Ta2W4Nb (R-3m, rhombohedral)
functional: DFT-PBEsol
volume per atom: 16.4 A^3/atom

Pb7SnTe8 (Fm-3m, cubic)
functional: DFT (r2SCAN)
E_f: -0.48 eV per atom

Y2SiMoO8 (I-4, tetragonal)
functional: hybrid DFT (HSE06)
ρ: 5.147 g/cc
average nearest-neighbour interatomic distance: 1.812 Å
a-axis lattice constant: 5.022 Å
length of lattice vector c: 11.00 Å
mean Si-site bond distance (CN = 4): 1.660 Å

Zr2SnGeO8 (Cmmm)
functional: DSH
calculated band gap: 4.48 eV

HfSiO4 (I41/amd, tetragonal)
functional: DFT (r2SCAN)
E_f: -3.53 eV per atom
measured: formation enthalpy = -2050 kJ/mol (powder, 298 K, drop solution calorimetry)

La2FeAlO6 (I4/m, tetragonal), +1.5% (001) biaxial strain
functional: DFT-PBEsol
remark: not the ground state; without LO-TO splitting
maximum zone-center phonon frequency (no LO-TO splitting): 709 1/cm

SrPtSb-type BaPtAs
functional: DFT-PBEsol
volume per atom: 25.2 A^3/atom

Sc2InAlC (P4/mmm, tetragonal)
functional: rMS-RPBEl
E_f: -0.53 eV per atom

MoNbAl2 (P4/mmm)
functional: DFT (LDA)
average DOS within approximately ±0.2 eV of the Fermi level: 0.665 states/eV per atom
Fermi velocity averaged over the Fermi surface: 5.362 10⁵ m/s

HfZrCN (P-6m2, hexagonal)
functional: mBEEF
remark: doubtful: it includes the strain energy of another functional's geometry
E_f: -1.30 eV per atom

Mg3BN3 (P4/mmm, tetragonal)
functional: r²SCAN+SOC
volume per atom: 10.7 A^3/atom
measured: Mg3BN3 (P63/mmc): volume = 12.46 Å³/atom (diffraction)

Rh4Pt (I4/m, tetragonal)
functional: AM05
average DOS within approximately ±0.2 eV of the Fermi level: 1.454 states/eV per atom

Cu3Co (Pmmm, orthorhombic)
functional: DFT-PBEsol
remark: doubtful
average DOS within approximately ±0.2 eV of the Fermi level: 0.845 states/eV per atom
maximum local spin moment: 1.484 μ_B

Al2Ir (C2/m, monoclinic)
functional: hybrid DFT (HSE06)
average DOS within approximately ±0.2 eV of the Fermi level: 0.283 states/eV per atom

CdIn2Se4 (I-42m)
functional: DFT (r2SCAN)
volume per atom: 29.2 A^3/atom

Mg2LiAg (Fm-3m, cubic)
functional: r²SCAN+rVV10
E_f: -0.18 eV per atom

Zn3Pt6CoNi2 (C2/m, monoclinic), in the unit cell of Mg3Pt6CoNi2
functional: DFT-PBEsol
average nearest-neighbour interatomic distance: 2.648 Å
mean Zn-site bond distance (CN = 12): 2.704 Å

TaIr (Cmcm, orthorhombic)
functional: PET-OMat-S (machine-learned potential)
polycrystalline shear modulus in the Voigt-Reuss-Hill approximation: 83.54 GPa
Young's modulus (Voigt–Reuss–Hill average): 226.0 GPa
energy per atom referenced to the P4/mmm structure: -10.25 meV/atom
ν_VRH: 0.353
polycrystalline longitudinal sound velocity: 4.440 km/s
v_t (polycrystal): 2.118 km/s

BeZn4Se2Te3 (Cm, monoclinic)
functional: DFT (r2SCAN)
remark: without LO-TO splitting
maximum zone-center phonon frequency (no LO-TO splitting): 470 1/cm

Ba2BiTaO6 (R-3, rhombohedral), (10-10) plane strained biaxially by +2%, remaining dimensions unchanged
functional: DFT-PBEsol
min. optical phonon freq. at Γ (imag. as negative): -37.89 1/cm
mean electronic dielectric constant ε_∞: 5.690
polarization-averaged long-wavelength refractive index: 2.385

Cu4Si (I-42m, tetragonal)
functional: hybrid DFT (HSE06)
min. optical phonon freq. at Γ (imag. as negative): 58.75 1/cm

Sn2TaSe4Te2 (C2/m, monoclinic)
functional: r²SCAN+D3(BJ)
min. optical phonon freq. at Γ (imag. as negative): -48.19 1/cm

ordered In0.5Al0.5P (Pmn21, orthorhombic)
functional: PET-OMAD-S (machine-learned potential)
volume per atom: 22.8 A^3/atom

CaMgSbI (R-3m)
functional: DFT (LDA)
remark: doubtful: it includes the strain energy of another functional's geometry
E_f: -1.21 eV per atom

WGa2 (Cmcm, orthorhombic), in the unit cell of WAl2
functional: LAK
calculated band gap: 0.00 eV

Ta2Ru (P-3m1, trigonal)
functional: hybrid DFT (HSE06)
average DOS within approximately ±0.2 eV of the Fermi level: 0.265 states/eV per atom

ordered Hg0.25Cd0.75O (Pmmm, orthorhombic), under uniaxial strain of -1.5% in the [010] direction
functional: PET-OMat-S (machine-learned potential)
min. optical phonon freq. at Γ (imag. as negative): 54.84 1/cm

Pt4AgTiCu4 (Pmmm, orthorhombic), under 10 GPa
functional: EAM (force field)
volume per atom: 13.1 A^3/atom

CoPdAg2In (P3m1), +2.4% biaxial strain in the (0001) plane
functional: DFT (r2SCAN)
net magnetization: 0.43 μB per atom

CaZrGeO5 (C2/c, monoclinic), -1.6% (001) biaxial strain
functional: DFT (r2SCAN)
a-axis lattice constant: 6.732 Å
lattice parameter b: 9.001 Å
length of lattice vector c: 7.486 Å
ρ: 4.486 g/cc
average nearest-neighbour interatomic distance: 1.878 Å
minimum first-shell distance around Ge: 1.750 Å

ordered K0.25Rb0.75MgBi (I4mm, tetragonal)
functional: SCAN
volume per atom: 35.4 A^3/atom

BaRhO6I (P312, trigonal)
functional: hybrid DFT (HSE06)
calculated band gap: 3.33 eV